Computed values

We ran PBE+D3(BJ) on O replacing P in Al₂NP (space group C222) (+0.8% biaxial strain in the (110) plane (indexed on the ordered cell), 1 in 8) and found that its electronic density of states near the Fermi level (within about 0.4 eV) is 0.080 states/eV per atom.
We ran PBEsol on the (010) surface of SiGe2N4 (space group P21/m) (7.6 Å film) and found that its electron affinity (EA) is 5.00 eV.
Experimentally, InSe (layered, R3m) has an optical gap of 1.73 eV (few layers, 3 layers, 8 K, photoluminescence). When a sheet of gamma-InSe (space group R3m) (2 layers) is calculated with HSE06, the theoretical band-gap energy is 1.75 eV.
When the (110) surface of PtMnSb (space group F-43m) (t_film = 4.4 Å) is calculated with PBE, the work function φ is 4.40 eV.
When the (001) surface of PdRuSi₂ (space group P2₁) (t_film = 14.2 Å) is calculated with optB86b-vdW (remark: doubtful: it includes the strain energy of another functional's geometry), the E_surf is 2.04 J/m2.
When a film with its surfaces parallel to the (10-10) planes of Ta₂C (thickness ≈ 11 Å, Mo substituted for the outermost Ta) is calculated with rev-vdW-DF2, the work function φ is 3.91 eV.
We ran PBE on Mg₂SiGeN₄ (space group Pc) and found that its E_form is -0.83 eV per atom.
When a sheet of PtSSe (space group P-3m1) (2 layers) is calculated with PBE+D3(BJ), the electron affinity (EA) is 4.30 eV.
We ran PBEsol on B replacing N in Mo₂Hf₂CN (space group Cmmm) (1 out of 4) and found that its unit-cell parameter a is 6.968 Å, its length of lattice vector b is 7.645 Å, its length of lattice vector c is 3.140 Å, its average distance from the dopant site to its 6 nearest neighbors is 2.221 Å and its ΔV/V (per-atom volumes) is 1.381 %.
We ran revPBE on neutral antisite S on the Se sublattice in CdMgSSe (space group P3m1) (36 atoms/cell) and found that its theoretical widest DOS gap near the Fermi level EF is 1.706 eV and its theoretical occupied-unoccupied gap is 1.706 eV.
When Sb2AsPO8 (space group Pm) is calculated with PBE+D3(BJ), the mean bond length at the P site for 4-fold coordination is 1.555 Å.
We ran r²SCAN on neutral antisite Na on the La sublattice in Zr₂LaNaO₆ (space group Imm2) (40 atoms/cell) and found that its M_tot per cell is 2 μB and its largest local magnetic moment (spin contribution) is 0.422 μB.
We ran r²SCAN on Ga₄In₂As₃P₃ (space group Cm) and found that its mean bond length at the P site for 4-fold coordination is 2.430 Å and its mean bond length at the As site for 4-fold coordination is 2.518 Å.
We ran revPBE on V12FeCoNi2 (space group Fm-3) and found that its volume per atom is 12.9 Å3/atom.
When Al₄CuPt (space group I422) is calculated with BLYP, the electronic density of states near the Fermi level (within about 0.4 eV) is 0.371 states/eV per atom.
We ran HSE06@PBE on wolframite TaInO₄ (space group P2/c) and found that its theoretical band-gap energy is 5.44 eV.
We ran PBEsol+D3(BJ) on the (11-20) surface of Ga2NAs (space group P3m1) (3.6 Å film) and found that its electron affinity (EA) is 3.23 eV.
We ran WC on the (001) surface of ferrite (Fe) (t_film = 14.2 Å) and found that its net spin moment is 2.38 μB/atom.
We ran PBE on the (100) surface of MoWSi₄ (space group C2/m) (t_film = 15.7 Å) and found that its work function φ is 4.49 eV.
When YGaO₃ (space group R-3c) is calculated with PBE, the mean electronic dielectric constant ε∞ is 4.636, the zero-frequency electronic refractive index (directional average) is 2.153 and the optical birefringence (extraordinary minus ordinary) is -0.081.
When Mg replacing Al in α-HAlO₂ (25% Mg substitution) is calculated with PBEsol, the unit-cell parameter a is 9.639 Å, the length of lattice vector b is 2.878 Å, the length of lattice vector c is 4.406 Å, the average distance from the dopant site to its 6 nearest neighbors is 2.053 Å and the ΔV/V (per-atom volumes) is 4.609 %.
When the (001) surface of rocksalt PbS (t_film = 6.0 Å) is calculated with PBE, the average nearest-neighbor distance is 2.700 Å, the slab thickness d between the centres of the outermost atoms is 2.809 Å and the minimum nearest-neighbour distance is 2.700 Å.
When the (0001) surface of Tl3Pb (space group P63/mmc) (5.6 Å film) is calculated with LDA (remark: doubtful), the electronic density of states near the Fermi level (within about 0.2 eV) is 0.705 states/eV per atom.
We ran MACE-MPA-0 (machine-learned potential) on the (110) surface of Zn₂Mg₃O₅ (space group I4/mmm) (t_film = 4.3 Å) and found that its E_surf is 0.70 J/m2.